Computed values

With LDA, we obtain for an atomically thin sheet of NbSe$_2$ (niobium selenide) in P6$_3$/mmc (3 layers) a WF of 5.85 eV. Experiment gives NbSe2 (P63/mmc) a work function of 5.9 eV.
With PBE, we obtain for a (10-10) slab of PtPdSi (platinum palladium silicide) in P-62m (11.2 Å film) a WF of 4.83 eV.